Simulation summary

DFT (PBE) predicts that CaAgCoAs2 [I-4m2] (-1% biaxial strain in the (001) plane) has an a-axis lattice constant of 4.142 Å, a length of lattice vector c of 11.13 Å, a mass per unit volume of 6.205 g/cm³, an average nearest-neighbour interatomic distance of 2.673 Å, a minimum distance from Co to its nearest neighbors of 2.539 Å and a longest Co bond length in the first coordination shell of 2.539 Å.
DFT (r2SCAN) predicts that ordered Hf0.75Ti0.25O2 [I-42m] (remark: doubtful: it includes the strain energy of another functional's geometry) has a formation energy from the elements of -3.74 eV/atom.
DFT-LDA gives NiPtTi2Si4 [Pm] (biaxial ε∥ = +0.5%, (001) plane) an a-axis lattice constant of 5.330 Å, a lattice parameter b of 3.637 Å, a length of lattice vector c of 5.874 Å, a mass per unit volume of 6.736 g/cm³, an average nearest-neighbour interatomic distance of 2.378 Å and a minimum distance from Ni to its nearest neighbors of 2.261 Å.
MACE-MPA-0 (machine-learned potential) predicts that SnZnO3 [R32] (remark: without LO-TO splitting) has a top zone-centre optical mode of 630 cm-1.
DFT-LDA gives TaN [P63mc] an atomic volume of 12.5 Å³ per atom. When TaN (P6/mmm) is measured, the volume is 11.28 Å³/atom (diffraction).
HSEsol predicts that SiO2 [P6_222] (under 4 GPa) has a computed Eg of 7.46 eV. In experiments on SiO2 (phase not stated) at ambient pressure, the band gap is 9.0 eV (300 K).
PET-MAD-S 1.6 (machine-learned potential) predicts that AlGaNSb [Pmm2] has a formation energy from the elements of -0.23 eV/atom.
DFT (PBEsol) gives ordered Mg0.75Zn0.25Se [P-43m] a formation energy from the elements of -1.07 eV/atom.
PBE+U predicts that V3LaCaO7 [P2_1] has a maximum atom-resolved spin moment of 1.910 μ_B.
DFT (PBEsol) gives NiPtFe2 [Cmmm] (remark: doubtful: it includes the strain energy of another functional's geometry) a formation energy from the elements of -0.11 eV/atom.
DFT (PBEsol) predicts that InCuB2C2 [P-3m1] has an average DOS within approximately ±0.2 eV of the Fermi level of 0.184 states/eV per atom.
DFT (r2SCAN) gives Co2FeAs2O9 [I4cm] a magnetic moment of 0.14 μ_B/atom.
DFT (PBE) gives MgCdCo4O6 [P3m1] (+2.25% biaxial strain in the (0001) plane) an a-axis lattice constant of 3.367 Å, a length of lattice vector c of 15.80 Å, a mass per unit volume of 5.013 g/cm³, an average nearest-neighbour interatomic distance of 1.992 Å, a minimum distance from Cd to its nearest neighbors of 2.195 Å and a longest Cd bond length in the first coordination shell of 2.265 Å.
DFT (PBEsol) gives HfO2 [P4_2/nmc] (+1.6% axial strain along [100] at fixed cross-section) a computed Eg^dir of 4.589 eV. In the lab, unstrained HfO2 (phase not stated) shows a smallest direct gap of 5.9 eV.
DFT-LDA gives CuCoAl2 [P4/mmm] (+0.8% axial strain in the [110] direction) an average DOS within approximately ±0.2 eV of the Fermi level of 0.497 states/eV per atom, a ⟨vF⟩ of 4.396 10⁵ m/s, a strain energy Es of 0.546 meV per atom and a σ (uniaxial, tension positive) of 1.685 GPa.
rVV10 gives cubic Laves phase V2Hf an average DOS within approximately ±0.2 eV of the Fermi level of 2.265 states/eV per atom.
DFT (PBEsol) gives Bi2Pd2ZrSr [R3m] (+1% axial strain in the [1-100] direction) a strain energy Es of 0.701 meV per atom and a σ (uniaxial, tension positive) of 0.960 GPa.
PBE+D3(BJ) gives Mo3NbS8 [P-6m2] (remark: doubtful) an average DOS within approximately ±0.4 eV of the Fermi level of 0.187 states/eV per atom.
DFT-LDA gives CrV3O8 [Immm] (remark: doubtful: it includes the strain energy of another functional's geometry) a formation energy from the elements of -2.79 eV/atom.
PBE+D3(BJ) predicts that BiCl3 [P-31m] has an atomic volume of 31.2 Å³ per atom. When BiCl3 (Pna21) is measured, the volume is 27.58 Å³/atom (diffraction).
DFT-LDA gives Al2GaAsSb2 [P3m1] an isotropic aggregate VS of 2.724 km/s and an elastic Debye temperature θD of 302.4 K.
DFT (PBEsol) predicts that ordered K0.5Na0.5F [R-3m] (strained +2.25% in shear between [11-20] and [0001]) has a frequency of the lowest Γ-point optical mode (negative values denote imaginary frequencies) of 130.5 cm-1 and a direction-averaged optical dielectric constant of 1.987.
optB88-vdW predicts that ordered ZnSe0.8Te0.2 [I-4m2] has a computed Eg of 0.77 eV.
revTPSS gives normal spinel Mg2SnO4 [Fd-3m] an atomic volume of 11.5 Å³ per atom.